DFT results

[PBEsol] AlGa3InSb5 in Imm2: K0 = 50 GPa
[LDA] Hf3S3SeTe2 in P31m: DOS near EF (about ±0.2 eV) = 0.185 states/eV per atom
[r²SCAN] Cu2BaO2 in I4_1/amd, at 9 GPa: lattice parameter a = 5.468 Å, length of lattice vector c = 9.984 Å, density = 6.596 g/cm³, mean NN distance = 1.962 Å, d_min(O–first shell) = 1.815 Å, longest center-to-vertex distance in the O coordination polyhedron = 1.815 Å; vs experiment: Cu2BaO2 (I41/amd) at ambient pressure: a = 5.722, c = 10.064 Å (diffraction)
[HSE06] Pt3Ru6Nb2Ta in C2/m: atomic volume = 15 Å^3/atom
[GW (G0W0@HSE06)] YScN2 in P-3m1: calculated bandgap energy = 0.9 eV
[PBEsol] θ-CuAl2 in I4/mcm: ρ(300 K) = 5 micro-ohm cm; vs experiment: resistivity = 6 μΩ cm
[PBEsol] HgZn2Te3 in I2_12_12_1 (remark: without LO-TO splitting): top zone-centre optical mode = 190 1/cm
[r²SCAN] InAuZr in F-43m, -2.25% biaxial strain in the (111) plane, other dimensions held: ΔE vs. the undeformed cell = 21.32 meV/atom, ⟨σ∥⟩ (tension positive) = -7.090 GPa
[SOGGA] Pd3Rh2 in I4/mmm: DOS near EF (about ±0.2 eV) = 1.802 states/eV per atom
[PBEsol] BiAgFr2Br5Cl in I4mm: highest phonon frequency at q = 0 for the cell used in the calculation = 210.6 1/cm, energy of mixing ΔE_mix (reference states: Fr2AgBiCl6 and Fr2AgBiBr6, both in space group Fm-3m) = 2.095 meV/atom
[r²SCAN] alpha-SnS in Pnma, +1% biaxial strain in the (100) plane: lattice parameter a = 11.30 Å, b-axis lattice constant = 3.998 Å, length of lattice vector c = 4.592 Å, density = 4.826 g/cm³, mean NN distance = 2.634 Å, d_min(S–first shell) = 2.634 Å; vs experiment: SnS (Pnma): a = 11.19, b = 3.98, c = 4.33 Å (295 K, synchrotron powder XRD, on the paper's own axes); unstrained SnS (herzenbergite, Pnma): density = 5.22 g/cm³
[HSE06] ZnBaO2 in P3_121: atomic volume = 17 Å^3/atom; vs experiment: volume = 16.84 Å³/atom (diffraction)
[MACE-MPA-0 (machine-learned potential)] Tl2KCsO2 in Cm: G_VRH = 9.27 GPa, Hill-averaged Young's modulus = 23.50 GPa, polycrystalline Poisson's ratio ν (Hill average) = 0.268, longitudinal sound speed in the polycrystalline material = 2.176 km s⁻¹, transverse acoustic velocity vT in polycrystalline form = 1.225 km s⁻¹, Debye temperature derived from elastic moduli = 134.5 K
[r²SCAN] CaS3 in Aea2, -1.5% biaxial strain in the (001) plane: atomic volume = 22 Å^3/atom
[PBEsol] NiNb in Pmma: formation energy = -0.2 eV atom⁻¹; vs experiment: NiNb (phase not stated): formation enthalpy = -45.2 kJ/mol
[PBEsol] Sn2Ge2SSe3 in R3m (remark: doubtful: it relaxed to a cell whose proportions differ from the given one's by over 8%): K0 = 48 GPa
[r2SCAN+rVV10] GaMn in Cmcm, +2.4% shear strain between [100] and [010]: net spin moment = 1.7 μB per atom
[HSE06] InAgGeSe4 in I-4, +1% uniaxial strain along [001] (remark: without LO-TO splitting): top zone-centre optical mode = 281 1/cm
[r2SCAN+SOC] WV4Hf in F-43m: calculated bandgap energy = 0.0 eV
[r2SCAN+D3(BJ)-ATM] BaSr3AsBiO in I4mm: harmonic mean of the directional hole effective masses = 0.307 m0, energy of mixing ΔE_mix (reference states: Sr4AsBiO and Ba4AsBiO, both in space group I4mm) = -12.47 meV/atom
[SevenNet-0 (machine-learned potential)] FeIr7 in Fm-3m (remark: not the ground state): K0 = 357 GPa
[r2SCAN+rVV10] COS in R3m: atomic volume = 20 Å^3/atom
[HSE06] VLi3O4 in P-43m: calculated min. direct gap = 5.515 eV; vs experiment: VLi3O4 (Pmn21): optical gap = 3.87 eV (single crystal, UV-visible transmission edge)
[LDA] YGe3 in Pm-3m (remark: doubtful): Fermi velocity averaged over the Fermi surface = 7.443 10⁵ m/s
[rMS-RPBEl] Cd2Pb2SSe3 in P3m1: me* = 0.29 m0
[PET-MAD-S 1.6 (machine-learned potential)] Ag5ScSi in P4/mmm (remark: doubtful: it relaxed to a cell whose proportions differ from the given one's by over 8%): K0 = 80 GPa
[PBEsol] ZnTa2O6 in P42/mnm, +1.5% uniaxial strain along [001]: ΔE vs. the undeformed cell = 2.103 meV/atom, longitudinal stress in uniaxial tension (+) or compression (−) = 3.909 GPa
[vdW-DF3-opt2] TiZrSb in I4mm: DOS near EF (about ±0.2 eV) = 1.027 states/eV per atom, Fermi velocity averaged over the Fermi surface = 2.427 10⁵ m/s
[r²SCAN] Sr2FeTaO6 in Fm-3m (remark: not the ground state): atomic volume = 13 Å^3/atom; vs experiment: Sr2FeTaO6 (P21/c): volume = 12.57 Å³/atom (diffraction)
[PBEsol] Zn2HgSbI3 in Pm (remark: without LO-TO splitting): top zone-centre optical mode = 223 1/cm
[LDA] VCdMgO4 in Cm: atomic volume = 12 Å^3/atom
[GFN1-xTB (tight binding)] SnSi5 in I-4m2, +3.6% uniaxial strain along [110]: ΔE vs. the undeformed cell = 7.177 meV/atom, longitudinal stress in uniaxial tension (+) or compression (−) = 2.827 GPa